Computed values

1. Co$_{3}$Nb (R$\bar{3}$m, rhombohedral): PBEsol+DMFT calculated electronic band gap 0.0 eV
2. VSnSe3Te (Pm), on the lattice of VPtSe3Te: HSE06+D3(BJ) calculated electronic band gap 0.0 eV
3. SnPb$_{3}$SeTe$_{2}$S (Pmm2, orthorhombic), under biaxial strain of +0.8% in the (001) plane: DFT-HSE06 calculated electronic band gap 0.5 eV
4. C$_{3}$Te$_{2}$ (Cmce, orthorhombic), under 8 GPa: HSE06+D3(BJ) calculated electronic band gap 0.0 eV
5. C$_{14}$H$_{4}$S$_{12}$ (P2$_{1}$, monoclinic), uniaxial strain ∥ [100]: -0.8%: HSE06+D3 calculated electronic band gap 2.2 eV
6. tetragonal VLaO$_{4}$ (I4$_{1}$/amd, tetragonal): SOGGA calculated electronic band gap 3.0 eV; vs experimental value: VLaO4 (monoclinic monazite, P21/c): band gap = 3.4 eV (powder, 300 K, diffuse reflectance)
7. AgCu$_{4}$Ir (P3m1, trigonal), under uniaxial strain of +3% in the [11$\bar{2}$0] direction, other dimensions fixed: DFT (LDA) calculated electronic band gap 0.0 eV
8. Hg$_{4}$Mg$_{2}$SSe$_{5}$ (P3m1, trigonal), under biaxial strain of -3% in the (0001) plane: ωB97X calculated electronic band gap 4.5 eV
9. AgScCa$_{2}$Te$_{4}$ (P2/m, monoclinic): r2SCAN0 calculated electronic band gap 1.8 eV
10. SnZrCu$_{4}$Se$_{6}$ (Cm, monoclinic): DFT-HSE06 calculated electronic band gap 0.6 eV
11. Sn$_{2}$BiScSr$_{2}$O$_{9}$ (Cmmm, orthorhombic): DFT-PBEsol calculated electronic band gap 2.2 eV
12. Al$_{2}$Ga$_{5}$P$_{4}$Sb$_{3}$ (R3m, rhombohedral): DFT-HSE06 calculated electronic band gap 0.3 eV